Within HSE06, chalcopyrite AgGaS<sub>2</sub> [I-42d] is found to have a computed E<sub>g</sub>^dir of 2.274 eV and a hole conductivity effective mass (directional harmonic mean) of 0.564 mₑ. Experimentally, AgGaS2 (I-42d) has a band gap of 2.73 eV.
Hf2GeSi2 [P4/mbm] was studied in r2SCAN, where its density ρ equals 9.440 g/cm³, its mean distance to the closest neighbouring atom equals 2.536 Å, its lattice constant a equals 6.764 Å, its c-axis length equals 3.735 Å and its mean distance d<sub>avg</sub> of the 4 nearest atoms from the Ge site equals 2.686 Å.
Within MACE-MPA-0 (machine-learned potential), tetragonal Ag<sub>12</sub>Sn<sub>2</sub>BiP [I4/mmm] is found to have a K<sub>0</sub> of 71 GPa.
hexagonal Mn<sub>2</sub>C [P6<sub>3</sub>/mmc] (fixed Mn<sub>2</sub>N cell) was studied in TM, where its electronic DOS in a window of about ±0.2 eV centered on the Fermi energy equals 0.499 states/eV per atom.
Within r²SCAN+D3(BJ), orthorhombic AgCd<sub>2</sub>AlSe<sub>4</sub> [Amm2] (remark: doubtful: it includes the strain energy of another functional's geometry) is found to have a relative energy E<sub>rel</sub> (reference: I-42m ordering) of 94.94 meV/atom.
Within r²SCAN+rVV10, orthorhombic C<sub>2</sub>H<sub>6</sub>Cl<sub>5</sub>TaSe [Cmc2<sub>1</sub>] is found to have a volume of 17.0 A^3/atom.
Within r²SCAN-L, Mn2Ga2S5 [P-3m1] (spins ferromagnetic) (remark: doubtful: it includes the strain energy of another functional's geometry) is found to have a formation energy of -0.82 eV/atom.
Within PET-MAD-S 1.6 (machine-learned potential), tetragonal Ca<sub>2</sub>MgAg<sub>4</sub>Cd<sub>3</sub> [P-4m2] is found to have a formation energy of -0.20 eV/atom.
tetragonal Ba<sub>4</sub>Si<sub>3</sub>O<sub>10</sub> [I4/mmm] was studied in SOGGA11, where its average electron effective mass equals 0.51 mₑ.
Within PET-OMat-S (machine-learned potential), rhombohedral CaSrPBr [R3m] is found to have a c<sub>44</sub> of 14.04 GPa, a Hill-averaged Poisson ratio of 0.255, a polycrystalline longitudinal sound velocity of 4.065 km/s, a speed of sound (shear waves, polycrystal) of 2.331 km/s and a Debye temperature from elastic constants of 248.2 K.
orthorhombic LuGa<sub>2</sub>Al<sub>4</sub>P<sub>7</sub> [Imm2] was studied in MS-B86bl (remark: doubtful: it includes the strain energy of another functional's geometry), where its formation energy equals -0.61 eV/atom.
orthorhombic Ta<sub>3</sub>W<sub>3</sub>Mo<sub>2</sub> [Immm] (uniaxially strained by -1.2% along [001]) was studied in HSE06, where its volume equals 16.4 A^3/atom.
Within PBEsol, tetragonal PuOs<sub>2</sub>Ge<sub>2</sub> [I4/mmm] (remark: without LO-TO splitting) is found to have a highest optical phonon frequency at Γ of 274 cm⁻¹.
trigonal Co<sub>2</sub>NiSi<sub>2</sub> [P3m1] was studied in PBEsol, where its volume equals 12.3 A^3/atom.
rhombohedral RuCo<sub>3</sub>Ni<sub>3</sub> [R3m] (biaxially strained by +1.5% in the (0001) plane) was studied in r2SCAN, where its net magnetization equals 1.24 μB per atom.
orthorhombic K<sub>2</sub>SnAs<sub>2</sub> [Ibam] (uniaxially strained by -0.8% along [010]) was studied in CHGNet 0.3.0+D3(BJ) (machine-learned potential), where its volume equals 31.3 A^3/atom.